compound, symmetry, case, method, remark, result, measured
trigonal RbGeSbI6, "P312, No. 149", -, r2SCAN+SOC, -, volume per atom 47.1 A^3/atom, -
monoclinic B4AsP3, "Cm, No. 8", -, HISS, -, hole conductivity effective mass (directional harmonic mean) 0.318 m₀; shear modulus (VRH average) 176.7 GPa; Young's modulus (Voigt–Reuss–Hill average) 396.8 GPa; frequency of the highest optical mode at Γ in the computed cell 841.3 cm⁻¹; mixing energy relative to BAs and BP in the P63mc structure 13.65 meV per atom; ν_VRH 0.123, -
trigonal Zn4BeMgS6, "P3m1, No. 156", -, r2SCAN, -, ρ_calc 3.509 g/cm³; ⟨d_NN⟩ 2.285 Å; a-axis length 3.781 Å; c 18.62 Å; mean S-site bond distance (CN = 4) 2.321 Å, -
tetragonal Al3GaIn2P6, "P-4m2, No. 115", -, PET-OMAD-S+D3(BJ) (machine-learned potential), -, bulk modulus B_0 81 GPa, -
CaScZn4, Pmmm, -, LDA, -, calculated electronic band gap 0.00 eV, -
tetragonal Ba2SeH2, "I4/mmm, No. 139", -, MACE-MPA-0 (machine-learned potential), -, volume per atom 25.0 A^3/atom, -
cubic MgO, "Fm-3m, No. 225", under biaxial strain of +2.4% in the (110) plane, rigid-ion Morse (force field), -, volume per atom 9.9 A^3/atom, "unstrained MgO (Fm-3m): volume = 9.33 Å³/atom (298 K, diffraction)"
orthorhombic GaZnScMg, "Pmmm, No. 47", -, r2SCAN, -, enthalpy of formation -0.40 eV atom⁻¹, -
orthorhombic ordered Ta0.5Nb0.5, "Cmmm, No. 65", -, PBEsol, -, bulk modulus B_0 195 GPa, -
orthorhombic Zn3PbSe2Te2, "Amm2, No. 38", -, r2SCAN, without LO-TO splitting, top zone-centre optical mode 213 cm⁻¹, -
rhombohedral TaK3SeTe3, "R3m, No. 160", "+2.4% [1-100] uniaxial strain, lateral dimensions fixed", HSE06, -, lowest ω_opt(Γ) (< 0 if imaginary) 38.71 cm⁻¹, -
orthorhombic Ru2MoNb3, "Cmmm, No. 65", -, HSE06, -, elastic-constant Debye temperature T_D 448.4 K, -
tetragonal NaRb2AsBr2Cl4, "I4/mmm, No. 139", fixed Cs2NaAsBr2Cl4 cell, DD-r2SCANH, -, calculated electronic band gap 4.87 eV, -
hexagonal AlRu5, "P-62m, No. 189", -, PBEsol, -, electron-phonon resistivity at 300 K 54.9 μΩ-cm, -
orthorhombic RhIrMo2, "Pmm2, No. 25", -, r2SCAN, -, enthalpy of formation -0.27 eV atom⁻¹, -
triclinic InLi2RbBr4Cl2, "P-1, No. 2", -, DD-r2SCANH, -, calculated electronic band gap 6.26 eV, -